Simulation summary

Compound, Space group, System, Theory, Remark, Result, lab value
Sc2ZrOs2Cd, P4/mmm, -, DFT-r2SCAN, -, surface energy of the most stable facet and termination 0.96 J m-2; work function Φ for the most stable facet and termination 3.07 eV, -
β-Ta2N (0001), -, slab: large, DFT-r2SCAN, -, ΔE_F* (r2SCAN) -2.161 eV, -
HfZr2Si2, P4/mbm, -, r²SCAN+rVV10, -, ΔEf -0.93 eV per atom, -
rhombohedral Sn7VO16, #148, -, r²SCANh, -, ΔEf -1.84 eV per atom, -
Mg8Pd40BiSb7, I4/mmm, -, DFT-r2SCAN, -, cell volume per atom 16.9 Å³/atom, -
monoclinic Li2Al2Se3S (110), #5, -, DFT-r2SCAN, -, E_surf 0.56 J m-2, -
orthorhombic Lu2Ir3Si5, #72, -, DFT-r2SCAN, -, G-modulus 65 GPa; Young's modulus 174 GPa, -
hexagonal Mn3Ge, -, -, DFT-r2SCAN, -, "energy gain of noncollinear order over the lowest collinear state 113.2 meV per magnetic atom; energy lowering due to spin noncollinearity with the structure frozen 117.4 meV per magnetic atom; noncoplanar stabilization energy relative to the most stable coplanar or collinear spin configuration 0.0 meV per magnetic atom; energy lowering from the trial's own spin structure to the most stable one found, whether collinear or non-collinear 113.2 meV per magnetic atom; spin-spin angle θij of the nearest noncollinear pair 120 °; net magnetisation per magnetic atom with non-collinear spins allowed 0.00 μ_B", -
ScNbN2, P4/mmm, (210) surface, r²SCAN+rVV10, -, E_surf 2.13 J m-2, -
T2-MgAl2C2, -, -, DFT-HSE06, -, cell volume per atom 11.3 Å³/atom, "volume = 11.49 Å³/atom (298 K, diffraction)"
rhombohedral LaGd15Cu16O48, #155, -, r²SCAN+U, the magnetic order is undecided, maximum magnetic moment on an individual atom 6.86 μ_B; volume magnetization μ0M 0.09 T, -
tetragonal Zr3Sn, #82, -, DFT-r2SCAN, -, net magnetization 0.00 Bohr magnetons per atom, -
monoclinic YC, #12, -, DFT-r2SCAN, -, G-modulus 40 GPa; Young's modulus 100 GPa, -
monoclinic LaTaN3, #14, -, DFT-r2SCAN, -, calculated density 8.79 g/cm^3; energy relative to competing phases 59 meV per atom; cohesive energy 6.62 eV per atom, -
In3Se2, R-3m, -, r²SCAN+rVV10, -, elongation of the Wulff shape 1; flatness of the equilibrium crystal shape 1.32; Wulff area fraction of the main facet family 35 %; weighted surface energy of the Wulff shape 0.38 J m-2; nanoparticle formation energy (size 5 nm) -0.401 eV per atom; sphericity (Wulff construction) 0.93, -
trirutile Al2TeO6, -, -, r²SCAN+U+rVV10, -, calculated density 5.36 g/cm^3; energy relative to competing phases -130 meV per atom, -
SrCo2(AsO4)2, I41cd, -, r²SCAN+U, -, cell volume per atom 12.1 Å³/atom, SrCo2(AsO4)2 (P-1): volume = 12.70 Å³/atom (diffraction)
monoclinic Cd2Si2SbAs3 (001), #5, -, r²SCAN+rVV10, may be polar, E_surf 0.87 J m-2, -
BaAg4, C2/m, (103) surface, DFT-r2SCAN, -, E_surf 0.69 J m-2, -
orthorhombic Zr4CuO2, #63, -, DFT-r2SCAN, -, calculated density 7.21 g/cm^3; energy relative to competing phases 52 meV per atom; cohesive energy 6.31 eV per atom; DOS at the Fermi level 0.45 per eV per atom, -
ZnCoFe4O8, R3m, element: O, r²SCAN+U, -, O vacancy formation energy E_vac at the surface 2.62 eV, -
rock-salt MgS, Fm-3m, -, G0W0@r²SCAN, -, quasi-particle gap from single-shot GW 4.86 eV, -
α-Ga2O3, #167, -, DD-RSH-CAM with spin-orbit coupling, -, theoretical electronic band gap 5.88 eV, "band gap = 5.1 eV (α, corundum)"
orthorhombic Ca5Ga2As6, #55, -, DFT-HSE06, -, net magnetization 0.00 Bohr magnetons per atom, -